* Mn2Se6Ta (C2/m): r2SCAN+rVV10 log-log slope of magnetic moment versus volume 0.40, hydrostatic bulk modulus 30.4 GPa
* GdHg (Pm-3m): r2SCAN meta-GGA log-log slope of magnetic moment versus volume -0.01, hydrostatic bulk modulus 68.0 GPa
* AgCCoSc2 (P4/mmm): r2SCAN meta-GGA log-log slope of magnetic moment versus volume 4.12, hydrostatic bulk modulus 123 GPa
* Ag3Cl8In (C2/m): r2SCAN+rVV10 log-log slope of magnetic moment versus volume 0.33, hydrostatic bulk modulus 20.8 GPa
* Al2NiPd6 (Fmmm): r2SCAN meta-GGA log-log slope of magnetic moment versus volume 2.00, hydrostatic bulk modulus 171 GPa
* CuCrTeO6 (P42nm): r2SCAN meta-GGA log-log slope of magnetic moment versus volume 0.29, hydrostatic bulk modulus 202 GPa
* CaLa2Y2 (R-3m): r2SCAN meta-GGA log-log slope of magnetic moment versus volume 1.38, hydrostatic bulk modulus 26.4 GPa
* Fe3P (I-4): r2SCAN meta-GGA log-log slope of magnetic moment versus volume 0.83, hydrostatic bulk modulus 176 GPa; vs observed: bulk modulus = 162.4 GPa (tetragonal schreibersite-type, 300 K, single-crystal and powder XRD in diamond anvil cell)